Simulation summary

Compound & Space group & System & Theory & Remark & Result & observed \\
\hline
Be$_2$InPN$_4$ & #121 & - & r2SCAN+rVV10 & - & shear modulus of elasticity 131 GPa; elastic modulus (E) 324 GPa & - \\
MgPt$_5$Ag$_2$ & #123 & - & r²SCAN & - & magnetization M 0.00 Bohr magnetons per atom & - \\
Zr$_5$CSb$_3$ & #62 & - & r²SCAN & - & mass per unit volume 7.04 g/cm^3; decomposition energy ΔE$_d$ (compound minus competing phases) 193 meV per atom; E$_{coh}$ 5.54 eV per atom; total DOS at the Fermi energy 0.39 per eV per atom & - \\
Ba$_4$Nd$_4$Cd$_4$OF & #82 & - & r2SCAN+rVV10 & - & bulk elastic modulus 31 GPa & - \\
V$_5$S$_8$ & #12 & - & GGA-PBEsol & the magnetic order is undecided & max. atomic moment 1.27 μB; saturation magnetization 0.00 T; absolute DOS spin polarization at E$_F$ 0.00 %; energetic preference for ferromagnetism over the lowest-lying alternative ordering -4 meV per magnetic atom & ordered moment 1.5 μB (for V, neutron diffraction) \\
La2IrBr2 & P-3m1 & - & r²SCAN & - & mass per unit volume 6.48 g/cm^3; decomposition energy ΔE$_d$ (compound minus competing phases) 65 meV per atom; E$_{coh}$ 5.13 eV per atom; total DOS at the Fermi energy 0.64 per eV per atom & - \\
K$_2$Si$_4$O$_9$ & #82 & - & r²SCAN & - & mean atomic volume 17.4 Å^3/atom & K2Si4O9 (P63/m): volume 12.00 Å³/atom (diffraction) \\
SrCaO2 & I41/amd & - & HSE & - & calculated energy gap 5.02 eV & - \\
Bi$_2$CuHf$_4$S$_{11}$Cl & #11 & - & GGA-PBEsol & - & magnetization M 0.00 Bohr magnetons per atom & - \\
RbReO$_4$ & #60 & (111) slab & r²SCAN & - & surface energy γ 0.15 J/m² & - \\
CuAu-ordered InAlAs$_2$ & - & (112) slab & r²SCAN & on (112), nearest to Al and As & r2SCAN activation energy for H$_2$ dissociation from the gas phase 0.77 eV; r²SCAN co-adsorption energy of adjacent H$_2$ fragments -0.19 eV; r2SCAN TS energy for H$_2$ dissociation relative to the gas-phase molecule and clean surface 0.77 eV & - \\
Na2Ca11Mg21Ga2O36 & P-3m1 & (10-11) surface & r²SCAN & may be polar & surface energy γ 2.17 J/m² & - \\
Ca2Mo3O8 & P-1 & - & r2SCAN+U & - & calculated energy gap 1.54 eV & - \\
NaSrWReO8 & I-4 & - & HSE & - & calculated minimum direct band gap 4.78 eV; mass per unit volume 5.75 g/cm^3; decomposition energy ΔE$_d$ (compound minus competing phases) 29 meV per atom & - \\
SmTiO$_2$N & #26 & - & r2SCANh & 4f levels left out & calculated energy gap 2.63 eV & - \\
Rh$_7$PdZn$_6$Te & #99 & - & r²SCAN & - & decomposition energy ΔE$_d$ (compound minus competing phases) 41 meV per atom; total DOS at the Fermi energy 0.41 per eV per atom & - \\
Ca$_5$V$_3$O$_{13}$ & #174 & - & r2SCAN+U & - & mass per unit volume 3.16 g/cm^3; decomposition energy ΔE$_d$ (compound minus competing phases) -4 meV per atom & - \\
BaMg$_3$Ga$_2$Ge$_2$O$_{10}$Cl$_2$ & #5 & - & r²SCAN & - & bulk elastic modulus 87 GPa & - \\
LaCuTe$_2$ & #62 & - & r2SCAN+rVV10 & - & calculated energy gap 0.54 eV & - \\
Y$_3$NTe$_3$ & #14 & - & r2SCAN+rVV10 & - & magnetization M 0.00 Bohr magnetons per atom & - \\
VFeB6 & Pmmn & - & r²SCAN & - & enthalpy of formation -0.29 eV per atom & - \\
orthorhombic Cr$_2$Mo$_3$O$_{12}$ & #60 & - & r2SCAN+U & - & mean atomic volume 16.1 Å^3/atom & - \\
ZnNiP$_2$S$_6$ & #4 & - & HSE & - & calculated minimum direct band gap 2.77 eV & - \\
Y$_{17}$Zr$_2$N$_{21}$ & #99 & - & r²SCAN & - & weighted surface energy of the Wulff shape 0.61 J/m²; percentage of total facet area from the dominant form in the equilibrium morphology 62 %; flatness of the equilibrium crystal shape 3.32; elongation of the Wulff shape 1; sphericity of the equilibrium crystal shape 0.68; E$_{form}$ (5 nm NP) -1.734 eV per atom & - \\
CaLuTiO$_4$F & #62 & - & HSE & - & calculated minimum direct band gap 5.49 eV; mass per unit volume 5.31 g/cm^3; decomposition energy ΔE$_d$ (compound minus competing phases) 27 meV per atom & - \\
HfFe$_6$Si$_6$ & #71 & - & r²SCAN & - & mass per unit volume 6.99 g/cm^3; decomposition energy ΔE$_d$ (compound minus competing phases) 20 meV per atom; E$_{coh}$ 5.15 eV per atom; total DOS at the Fermi energy 0.47 per eV per atom & - \\
MgSnP2 & I-42d & - & derived from HSE06, and from the study of doping limits (r2SCAN, against HSE06's band edges) & - & separation of the n-type and p-type Fermi-level pinning energies 1.30 eV & - \\
Ti7Cd2Al2C4 & P-3m1 & - & r2SCAN+rVV10 & - & mass per unit volume 5.24 g/cm^3; decomposition energy ΔE$_d$ (compound minus competing phases) -1 meV per atom; E$_{coh}$ 5.78 eV per atom; total DOS at the Fermi energy 0.34 per eV per atom & - \\
BaSnS3 & Pnma & - & r2SCAN+rVV10 & - & magnetization M 0.00 Bohr magnetons per atom & - \\
perovskite BaSnO$_3$ & - & - & GGA-PBEsol & - & bulk elastic modulus 151 GPa & bulk modulus 178 GPa (cubic perovskite, powder, high-pressure x-ray diffraction) \\
TlGa$_3$Mo$_3$O$_{11}$ & #186 & - & r²SCAN & - & calculated energy gap 1.50 eV & - \\
NaCu$_5$S$_3$ & #63 & - & r²SCAN & - & magnetization M 0.00 Bohr magnetons per atom & - \\